Compound  Symmetry  measured  Theory  Theoretical bandgap [eV]
Ba3Hg3As2P  No. 174  -  PBE  0.0
β-GaSe  P63/mmc  band gap = 2.01 eV (295 K, photoluminescence peak)  PBE+D3(BJ)  0.8